Calculated properties

compound & symmetry & expt. & method & result \\
\hline
Ca2CuO3 & Immm & volume 12.56 Å³/atom (diffraction) & MS2 & atomic volume 12 Å3/atom \\
YbP & Fm-3m & a = 5.554 Å (NaCl type) & OFR2 & cell length a 5.555 Å \\
orthorhombic perovskite LaInO$_3$ & - & - & revPBE+D3 & heat of formation -2.5 eV atom⁻¹ \\
Bi4Si3O12 & I-43d & - & SCAN & heat of formation -2.1 eV atom⁻¹ \\
full-Heusler LiPd$_2$Ge & - & a = 6.008 Å (Heusler L21, 300 K, powder XRD) & LAK & cell length a 6.147 Å \\
hcp Ru & P6$_3$/mmc & shear modulus 173 GPa (hcp, 298 K, annealed), Young's modulus 422 GPa (annealed), Poisson's ratio 0.25 (hcp, 298 K, annealed), C11 576.3 GPa (hexagonal, single crystal, 293 K, ultrasonic), C12 187.8 GPa (hcp, single crystal, 298 K, adiabatic), C13 168.2 GPa (hcp) & B3LYP & orientation-averaged shear modulus G 200 GPa; isotropic Young's modulus 497 GPa; orientation-averaged Poisson's ratio 0.241; stiffness matrix element C11 575 GPa; stiffness matrix element C12 181 GPa; stiffness matrix element C13 180 GPa \\
L21 Ni$_2$TiSn & - & - & DFT (PBE) & net spin moment 0.0 μB per atom \\
TiB & Pnma & - & revTPSS & net spin moment 0.0 μB per atom \\
Ruddlesden-Popper Ba$_3$Zr$_2$S$_7$ & P4$_2$/mnm & - & rVV10 & heat of formation -2.0 eV atom⁻¹ \\
EuB$_6$ & Pm$\bar{3}$m & bulk modulus 167 GPa (200 K, from elastic constants) & PBE0 & incompressibility 155 GPa \\
celestite (SrSO$_4$) & - & formation enthalpy -345.3 kcal/mol (celestite, 298 K) & revTPSS & heat of formation -2.2 eV atom⁻¹ \\
L12 ZrRh$_3$ & - & - & r2SCAN meta-GGA & energy of cohesion 6.22 eV atom⁻¹ \\